With LDA, we obtain for monoclinic Bi5SnS5 (C2/m, no. 12) an average volume per atom of 26.8 Å³ per atom.

With HSE06, we obtain for trigonal GaSc3N3As (P3m1, no. 156) (at the lattice parameters of GaIn3N3As) a computed bandgap energy of 0.00 eV.

With rVV10, we obtain for NiOBr (Pmmn) (on the lattice of TiOBr) a total magnetic moment per atom of 0.30 μB/atom.

With r²SCAN, we obtain for rhombohedral CaTiF6 (calcium hexafluorotitanate) (R-3, no. 148) an average volume per atom of 15.4 Å³ per atom. Measurements on CaTiF6 (R-3m) find a volume of 16.99 Å³/atom (diffraction).

With ωB97X, we obtain for tetragonal Ba3ZnP2O (P4/mmm, no. 123) (pressurized to 4.5 GPa) a computed direct gap Eg,dir of 5.570 eV.

With rev-vdW-DF2, we obtain for hexagonal BN (boron nitride) (P-6m2, no. 187) (ε_[1-100] = +3%, uniaxial) (remark: doubtful) a hole conductivity effective mass (directional harmonic mean) of 1.306 m_0.

With HSE06, we obtain for La3AsS3 (P21/m) (-0.8% uniaxial strain along [001]) a lattice parameter a of 8.158 Å, a lattice parameter b of 4.345 Å, a length of lattice vector c of 11.58 Å, a ρ_calc of 4.832 g/cc, an average nearest-neighbor distance of 2.842 Å and a minimum first-shell coordination distance d_min of La of 2.727 Å.

With HSE06, we obtain for Pb3Be3S2Se4 (Cm) (+0.75% uniaxial strain along [010]) (remark: doubtful: the k-mesh, or the interpolation on it, may be too coarse) a reflectance R at λ = 589 nm of 27.07 %, a refractive index at 589 nm of 3.163 and a 589 nm extinction coefficient of 0.125.

Calculations on tetragonal FeAlO4 (I41md, no. 109) with PBEsol yield a DOS near EF (about ±0.4 eV) of 0.348 states/eV per atom and a largest on-site spin moment of 1.983 Bohr magnetons.

Calculations on tetragonal SrGa4Ge3 (P4/mmm, no. 123) with SCAN+rVV10 yield a computed bandgap energy of 0.00 eV.

Calculations on orthorhombic ordered Cd0.75Hg0.25S (Amm2, no. 38) (-0.75% (010) biaxial strain) with PET-OMAD-S (machine-learned potential) yield an average volume per atom of 26.0 Å³ per atom.

Calculations on quaternary Heusler CrFeCoGe (-1.6% (001) biaxial strain) with LDA yield a DOS near EF (about ±0.2 eV) of 0.802 states/eV per atom, a Fermi-surface average of vF of 1.287 10⁵ m/s, a spin polarization P close to the Fermi level of 92.25 %, a largest on-site spin moment of 1.573 Bohr magnetons, a magnetocrystalline anisotropy energy (positive for an easy axis) of 0.033 meV atom⁻¹ and a magnetocrystalline anisotropy constant K (K > 0 for an easy axis) of 0.486 MJ/m³.

Calculations on Fe7Al2 (P-3m1) (at 5 GPa) with r²SCAN yield a DOS near EF (about ±0.2 eV) of 0.511 states/eV per atom, a spin polarization P close to the Fermi level of -27.42 % and a largest on-site spin moment of 2.507 Bohr magnetons.

Calculations on tetragonal Ti3Ru2Cu (P4/mmm, no. 123) (ε_[001] = +2.4%, uniaxial) with PBEsol yield an average volume per atom of 14.2 Å³ per atom.

With r²SCAN, we obtain for tetragonal YTi2S4I (P4/mmm, no. 123) (-2% (001) biaxial strain) an average volume per atom of 25.2 Å³ per atom.

Calculations on cubic Co2AlGe (Fm-3m, no. 225) with BEEF-vdW yield an average volume per atom of 11.9 Å³ per atom.

With r²SCAN, we obtain for V3Al (Pm-3n) an average volume per atom of 13.7 Å³ per atom.

With LDA, we obtain for TiSnPtSe6 (P3m1) (remark: doubtful: it includes the strain energy of another functional's geometry) a ΔEf of -0.59 eV/atom.

Calculations on hexagonal CoNi3 (P-6m2, no. 187) (+0.5% (0001) biaxial strain) with r²SCAN yield a perpendicular strain ε⊥ along the (0001) normal of -0.304 %.

With M06, we obtain for Cs4Au2AsP (Amm2) (-0.8% uniaxial strain along [100]) a computed direct gap Eg,dir of 2.130 eV.

With PBEsol, we obtain for CaCu3Si2 (P6/mmm) a DOS near EF (about ±0.2 eV) of 0.366 states/eV per atom.

Calculations on trigonal AcMnTeO6 (P312, no. 149) with BEEF-vdW yield a total magnetic moment per atom of 0.22 μB/atom.

Calculations on monoclinic SrBiO3 (+3% (010) biaxial strain) with mBJ yield an absorption edge at α = 10 μm⁻¹ of 1.518 eV, a reflectance R at λ = 589 nm of 13.22 %, a refractive index at 589 nm of 1.381, a 589 nm extinction coefficient of 0.835, a refractive index at 193 nm of 2.131 and a 193 nm extinction coefficient of 1.076.

Calculations on cubic ordered SrHf0.5Ti0.5O3 (Fm-3m, no. 225) (pressurized to 10 GPa) with MACE-MPA-0 (machine-learned potential) yield an average volume per atom of 12.5 Å³ per atom.

With HSE06, we obtain for monoclinic YScTl2S4 (P2/m, no. 10) an average volume per atom of 24.8 Å³ per atom.

Calculations on monoclinic Y3Sc2SiTe5 (C2/m, no. 12) with PET-OMat-S (machine-learned potential) yield an average volume per atom of 29.6 Å³ per atom.

With rev-vdW-DF2, we obtain for cubic VS2 (vanadium disulfide) (Pa-3, no. 205) an average volume per atom of 16.6 Å³ per atom.

With HSE06, we obtain for tetragonal ZrZn2Sb (I-4m2, no. 119) an average volume per atom of 18.7 Å³ per atom.

Calculations on Sc2CuGaO5 (P3m1) with r2SCAN+rVV10 yield a lattice parameter a of 3.159 Å, a length of lattice vector c of 12.03 Å, a ρ_calc of 4.846 g/cc and an average nearest-neighbor distance of 2.025 Å.

Calculations on Ti3Pt2NiSi3 (Imm2) with PET-OMat-S (machine-learned potential) yield a ΔEf of -0.87 eV/atom.

Calculations on orthorhombic Co2Ag3Ir3 (Amm2, no. 38) (at the lattice parameters of Co2Ag3Cu3) with SCAN+rVV10 yield a total magnetic moment per atom of 0.64 μB/atom.

Calculations on Zr2WReS8 (Pmm2) with r2SCAN+rVV10 yield an average volume per atom of 20.0 Å³ per atom.